Simulation summary

ordered BiSbS0.5Se0.5Te2 (Cm, no. 8) | r2SCAN+D3(BJ) | lattice parameter a: 20.25 Å | b: 4.236 Å | lattice constant c: 7.340 Å | density: 6.822 g/cc | mean nearest-neighbor separation: 2.907 Å | angle β between the conventional lattice vectors a and c: 97.21 °
GaInCdSe2Te2 (C2, no. 5) | r²SCAN | lattice parameter a: 8.574 Å | b: 11.46 Å | lattice constant c: 6.158 Å | density: 5.352 g/cc | mean nearest-neighbor separation: 2.550 Å | angle β between the conventional lattice vectors a and c: 133.3 °
La3SbBiAs (C2/c), at 2 GPa | r²SCAN | lattice parameter a: 7.870 Å | b: 13.59 Å | lattice constant c: 7.819 Å | density: 6.924 g/cc | mean nearest-neighbor separation: 3.146 Å | shortest Bi nearest-neighbour distance: 3.218 Å
PbSnTe2 (R3m), -1.2% uniaxial strain along [1-100] | HSE06 | lattice parameter a: 4.411 Å | lattice constant c: 24.61 Å | density: 6.924 g/cc | mean nearest-neighbor separation: 3.047 Å | shortest Te nearest-neighbour distance: 3.013 Å | longest center-to-vertex distance in the Te coordination polyhedron: 3.392 Å
Co6Ga2TiSc3 (Immm, no. 71) | r²SCAN | lattice parameter a: 4.192 Å | b: 6.003 Å | lattice constant c: 12.60 Å
Ru2VZr (P4/mmm, no. 123) | r²SCAN | lattice parameter a: 4.432 Å | lattice constant c: 3.144 Å | density: 9.257 g/cc | mean nearest-neighbor separation: 2.717 Å
ordered Hf0.5Zr0.5O2 (Pc, no. 7), (001) biaxial strain, ε = -1% | r²SCAN | lattice parameter a: 5.028 Å | b: 5.001 Å | lattice constant c: 5.302 Å | density: 8.313 g/cc | mean nearest-neighbor separation: 2.055 Å | shortest Zr nearest-neighbour distance: 2.025 Å
MoZrS2Te2 (P-6m2, no. 187) | r2SCAN+rVV10 | lattice parameter a: 3.555 Å | lattice constant c: 13.15 Å | density: 5.842 g/cc | mean nearest-neighbor separation: 2.653 Å
HfZn2Ge (P4/mmm) | r²SCAN | lattice parameter a: 3.934 Å | lattice constant c: 4.153 Å | density: 9.865 g/cc | mean nearest-neighbor separation: 2.782 Å
ZnTiZr4 (P4/mmm, no. 123) | r²SCAN | lattice parameter a: 3.136 Å | lattice constant c: 12.64 Å | density: 6.386 g/cc | mean nearest-neighbor separation: 2.983 Å
VTa5C6 (P-3m1, no. 164) | r²SCAN | lattice parameter a: 3.130 Å | lattice constant c: 15.24 Å | density: 13.20 g/cc | mean nearest-neighbor separation: 2.201 Å
ordered In0.4Al0.6As0.4Sb0.6 (R3m, no. 160), (0001) biaxial strain, ε = -1.5% | HSE06 | lattice parameter a: 4.281 Å | lattice constant c: 53.56 Å | density: 4.838 g/cc | mean nearest-neighbor separation: 2.601 Å | shortest In nearest-neighbour distance: 2.631 Å | longest center-to-vertex distance in the In coordination polyhedron: 2.828 Å
TaIrCo (P63/mmc) | PBEsol | lattice parameter a: 4.222 Å | lattice constant c: 5.302 Å | density: 17.54 g/cc | mean nearest-neighbor separation: 2.509 Å
ordered PbSe0.8Te0.2 (I4/mmm, no. 139) | r²SCAN | lattice parameter a: 4.427 Å | lattice constant c: 31.24 Å | density: 8.024 g/cc | mean nearest-neighbor separation: 3.080 Å
AlZnScO4 (R3m, no. 160), uniaxially strained by +2.4% along [0001] | r²SCAN | lattice parameter a: 3.199 Å | lattice constant c: 25.92 Å | density: 4.365 g/cc | mean nearest-neighbor separation: 1.942 Å | shortest O nearest-neighbour distance: 1.847 Å | longest center-to-vertex distance in the O coordination polyhedron: 2.138 Å
Ga3AlP4 (P-4m2) | r²SCAN | lattice parameter a: 3.861 Å | lattice constant c: 10.90 Å | density: 3.681 g/cc | mean nearest-neighbor separation: 2.362 Å | shortest P nearest-neighbour distance: 2.361 Å | longest center-to-vertex distance in the P coordination polyhedron: 2.365 Å
AgKSe (P4/nmm, no. 129) | HSE06 | lattice parameter a: 4.542 Å | lattice constant c: 7.698 Å | density: 4.724 g/cc | mean nearest-neighbor separation: 2.989 Å | average distance from K to its 9 nearest neighbors: 3.407 Å [expt.: a = 4.52, c = 7.59 Å, density 4.84 g/cm³ (PbFCl type, X-ray density, X-ray diffraction)]
ScGe (P21/m) | r²SCAN | lattice parameter a: 4.008 Å | b: 3.771 Å | lattice constant c: 5.427 Å | density: 5.122 g/cc | mean nearest-neighbor separation: 2.688 Å | average distance from Ge to its 9 nearest neighbors: 2.804 Å
TiPbO3 (P2_1/m, no. 11), (100) biaxial strain, ε = +1.5% | r²SCAN | lattice parameter a: 6.157 Å | b: 3.898 Å | lattice constant c: 6.778 Å | density: 6.475 g/cc | mean nearest-neighbor separation: 1.917 Å | shortest O nearest-neighbour distance: 1.761 Å [expt.: unstrained TiPbO3 (P4mm): density 7.9 g/cm³ (single crystal)]
CdP2 (Pna21) | HSE06 | lattice parameter a: 9.939 Å | b: 5.439 Å | lattice constant c: 5.208 Å | density: 4.114 g/cc | mean nearest-neighbor separation: 2.301 Å | shortest P nearest-neighbour distance: 2.170 Å [expt.: a = 9.9, b = 5.408, c = 5.171 Å (diffraction, on the paper's own axes), density 4.19 g/cm³ (α, single crystal, directly measured density)]
Na2RbAs (Fm-3m, no. 225) | PBEsol | lattice parameter a: 7.480 Å | density: 3.275 g/cc | mean nearest-neighbor separation: 3.239 Å
ordered Mg2Ta0.5Nb0.5N3 (Cm, no. 8), pressurized to 10 GPa | r²SCAN | lattice parameter a: 6.301 Å | b: 10.32 Å | lattice constant c: 4.264 Å | density: 5.451 g/cc | mean nearest-neighbor separation: 1.978 Å | shortest Nb nearest-neighbour distance: 1.897 Å
ordered Ga0.5Al0.5N (Pmn2_1, no. 31), (001) biaxial strain, ε = -4.5% | r²SCAN | lattice parameter a: 3.004 Å | b: 5.204 Å | lattice constant c: 5.202 Å | density: 5.094 g/cc | mean nearest-neighbor separation: 1.849 Å | shortest Ga nearest-neighbour distance: 1.888 Å
AuCo2Fe2Ti (Imm2, no. 44), (001) biaxial strain, ε = +2% | r²SCAN (remark: doubtful) | lattice parameter a: 4.908 Å | b: 4.919 Å | lattice constant c: 6.630 Å | density: 9.842 g/cc | mean nearest-neighbor separation: 2.509 Å | shortest Fe nearest-neighbour distance: 2.391 Å
Hf2Si3C4Ge (R3m), at 6 GPa | r²SCAN | lattice parameter a: 3.374 Å | lattice constant c: 42.17 Å | density: 6.732 g/cc | mean nearest-neighbor separation: 1.975 Å
Ge2Si2C (R3m, no. 160), (0001) biaxial strain, ε = +2.4% | r²SCAN | lattice parameter a: 3.692 Å | lattice constant c: 44.71 Å | density: 4.029 g/cc | mean nearest-neighbor separation: 2.156 Å | shortest Si nearest-neighbour distance: 1.874 Å | longest center-to-vertex distance in the Si coordination polyhedron: 2.384 Å
SiO2 (C2, no. 5), uniaxially strained by +0.75% along [100] | r²SCAN | lattice parameter a: 7.659 Å | b: 11.92 Å | lattice constant c: 4.911 Å | density: 1.950 g/cc | mean nearest-neighbor separation: 1.613 Å | shortest O nearest-neighbour distance: 1.603 Å [expt.: unstrained SiO2 (phase not stated): density 2.65 g/cm³ (crystalline)]
CoFeSi2 (P4/mmm, no. 123) | r²SCAN | lattice parameter a: 3.888 Å | lattice constant c: 2.732 Å | density: 6.876 g/cc | mean nearest-neighbor separation: 2.376 Å
Zn2Au8ScHf (P-1, no. 2), pressurized to 3 GPa | r²SCAN | lattice parameter a: 4.975 Å | b: 6.935 Å | lattice constant c: 7.072 Å | density: 15.62 g/cc | mean nearest-neighbor separation: 2.754 Å | shortest Zn nearest-neighbour distance: 2.679 Å
CoZr3 (Cmcm, no. 63) | r²SCAN | lattice parameter a: 3.239 Å | b: 10.77 Å | lattice constant c: 9.070 Å | density: 6.982 g/cc | mean nearest-neighbor separation: 2.579 Å | shortest Co nearest-neighbour distance: 2.567 Å [expt.: a = 3.27, b = 10.84, c = 8.95 Å (diffraction, on the paper's own axes), density 7.07 g/cm³ (PuBr3 (BRe3) type)]
Ni2PtAg3Bi6 (R-3), -0.5% biaxial strain in the (0001) plane | r²SCAN | lattice parameter a: 7.504 Å | lattice constant c: 17.09 Å | density: 11.29 g/cc | mean nearest-neighbor separation: 2.766 Å | shortest Pt nearest-neighbour distance: 2.840 Å | longest center-to-vertex distance in the Pt coordination polyhedron: 2.858 Å
ordered Hg0.25Zn0.75Te (Amm2, no. 38) | r²SCAN | lattice parameter a: 4.399 Å | b: 8.810 Å | lattice constant c: 12.47 Å | density: 6.234 g/cc | mean nearest-neighbor separation: 2.672 Å